How well do first-principles methods describe HoFeO3 (Pnma)?

Volume
- calculated, r2SCAN+D4: 11 Å³/atom
- calculated, r2SCAN: 11.07 Å³/atom
- calculated, PBE0: 11.09 Å³/atom
- calculated, B3LYP: 11.41 Å³/atom
- calculated, r2SCAN+D3: 10.98 Å³/atom
- calculated, PBE: 11.31 Å³/atom
- calculated, HSE06: 11.09 Å³/atom
- calculated, PBE+U: 11.44 Å³/atom
- calculated, r2SCAN0: 10.95 Å³/atom
- calculated, LDA: 9.68 Å³/atom
- calculated, PBEsol: 10.83 Å³/atom
- calculated, r2SCAN+rVV10: 10.96 Å³/atom
- calculated, BLYP: 11.66 Å³/atom
- calculated, HSEsol: 10.81 Å³/atom
- lab: 11.22 Å³/atom (diffraction)

Formation energy
- calculated, r2SCANh: -2.935 eV/atom
- calculated, revPBE+D3: -2.428 eV/atom
- calculated, B3LYP: -2.864 eV/atom
- calculated, PBE0: -2.796 eV/atom
- calculated, BLYP: -2.529 eV/atom
- calculated, r2SCAN: -2.85 eV/atom
- calculated, HSE06: -2.778 eV/atom
- calculated, HSE06+D3: -2.854 eV/atom
- calculated, r2SCAN+D3: -2.885 eV/atom
- calculated, PBE: -2.432 eV/atom
- calculated, r2SCAN+U: -2.91 eV/atom
- calculated, revPBE: -2.288 eV/atom
- calculated, PBEsol: -2.511 eV/atom
- calculated, LDA: -2.776 eV/atom
- lab: -1389 kJ/mol, or -2.879 eV/atom (formation enthalpy, compiled experimental thermochemistry)
- lab: -1364 kJ/mol, or -2.828 eV/atom (formation enthalpy, 298.15 K, solid-state electrochemical cells and DSC)

Density
- calculated, HSE06: 8.05 g/cm³
- calculated, r2SCAN: 8.06 g/cm³
- calculated, r2SCAN+rVV10: 8.12 g/cm³
- calculated, r2SCAN+U: 8.01 g/cm³
- lab: 7.956 g/cm³ (single crystal, X-ray density, X-ray diffraction)